Computed values

Task: estimate the HSE06 hybrid DFT result for the (001) surface of YAgS$_2$ in P-42$_1$m (4.1 Å film).
Answer: calculated energy gap 3.47 eV

Task: estimate the HSE06 hybrid DFT result for an isolated sheet of Fe$_2$Ga$_2$S$_5$ in P6$_3$/mmc (1 layer) (remark: not the ground state; doubtful).
Answer: calculated energy gap 1.40 eV

Q: What does DFT (PBEsol) give for a (110)-oriented surface of Nb2WCrC2 in No. 99 (8.9-Å-thick slab)?
A: The calculated energy gap is 0.00 eV.

Task: estimate the r2SCAN meta-GGA result for the (110) surface of Sc$_5$RhIn$_4$ in P4/mmm (8.9 Å film).
Answer: calculated energy gap 0.00 eV

Q: What does DFT (PBEsol) give for La$_3$Al$_2$Ga$_2$ in Immm?
A: The calculated energy gap is 0.00 eV.

Q: What does HISS give for Hf$_4$MnRh$_3$ in P4/mmm?
A: The calculated energy gap is 0.00 eV.

Task: estimate the HISS+SOC result for the (010) surface of MgCd$_2$Zn$_2$S$_5$ in Cm (3.9 Å film).
Answer: calculated energy gap 4.11 eV

Q: What does r2SCAN meta-GGA give for the (110) surface of Co$_4$ZnGa$_3$ in P4/mmm (4.0 Å film)?
A: The calculated energy gap is 0.00 eV.

Q: What does HSE06 hybrid DFT give for MnCr$_3$Al$_4$B$_4$ in Cm?
A: The calculated energy gap is 0.00 eV.

Q: What does HSE06+D3 give for a sheet of PbMnBr4 in P2/m (1 layer)?
A: The calculated energy gap is 3.91 eV.

Task: estimate the HSE06 hybrid DFT result for the (100) surface of Hg$_2$As$_3$Br in C2/c (8.0 Å film).
Answer: calculated energy gap 2.09 eV

Q: What does DFT-LDA give for Ca$_3$Cu$_2$O$_4$Br$_2$ in I4/mmm?
A: The calculated energy gap is 0.00 eV.

Q: What does HISS give for the (100) surface of Cd$_5$S$_2$Te$_3$ in Imm2 (8.8 Å film)?
A: The calculated energy gap is 2.68 eV.

Task: estimate the HSE06+D3(BJ) result for an isolated sheet of ErHCl in R-3m (1 layer).
Answer: calculated energy gap 0.00 eV

Q: What does r2SCAN meta-GGA give for the (010) surface of AgGaS$_2$ in Pna2$_1$ (11.9 Å film)?
A: The calculated energy gap is 2.06 eV.
In experiments on AgGaS2 (Pna21), the band gap is 2.7 eV (nanostructure, 295 K, optical absorption).

Task: estimate the vdW-DF2 result for Ca$_4$Pd$_2$N in I4/mmm.
Answer: calculated energy gap 0.00 eV

Task: estimate the HISS result for the (010) surface of Ca$_2$MgPAs in Cmc2$_1$ (7.9 Å film).
Answer: calculated energy gap 1.79 eV

Task: estimate the r2SCAN meta-GGA result for Ag$_2$ClBr in Fmm2.
Answer: calculated energy gap 1.74 eV

Q: What does optPBE-vdW give for the (100) surface of LaIrSn$_3$ in I4mm (4.8 Å film)?
A: The calculated energy gap is 0.00 eV.

Task: estimate the r2SCAN meta-GGA result for the (010) surface of Ni$_2$MoGe$_3$ in Pmc2$_1$ (8.8 Å film).
Answer: calculated energy gap 0.00 eV

Q: What does optB88-vdW give for HfZrIrW3 in R3m?
A: The calculated energy gap is 0.00 eV.

Q: What does HSE06 hybrid DFT give for the (110) surface of GeTe2 in I-42d (12.3 Å film)?
A: The calculated energy gap is 0.00 eV.
As measured, GeTe2 (cubic) has an optical gap of 0.7 eV (film, annealed at 200 °C, crystallised, some Te-Te bonds, Tauc plot).

Q: What does HSE06 hybrid DFT give for a (11-20)-cut slab of MgCuAs (about 8 Å thick (on the ordered crystal's own axes))?
A: The calculated energy gap is 0.67 eV.

Q: What does HSE06 hybrid DFT give for a (100)-cut slab of Zn$_2$In$_3$ (about 11 Å thick, with Mg for the outermost In)?
A: The calculated energy gap is 0.00 eV.